Computed values

Tl2MoNaF6 (Fm-3m); G0W0+BSE; binding energy E_bind of the lowest momentum-direct exciton: 2.499 eV
Mg2SiO4 (Cmc21), (001) in-plane biaxial strain of +1.2%; SevenNet-l3i5 (machine-learned potential); average volume per atom: 9 A^3/atom [expt.: unstrained Mg2SiO4 (Pnma): volume = 10.34 Å³/atom (diffraction)]
Sc2GeMoO8 (I-4); HSE03+SOC; theoretical lowest direct bandgap: 3.760 eV
CaMg3Te4 (P-43m); r²SCAN; average electron effective mass: 0.21 m₀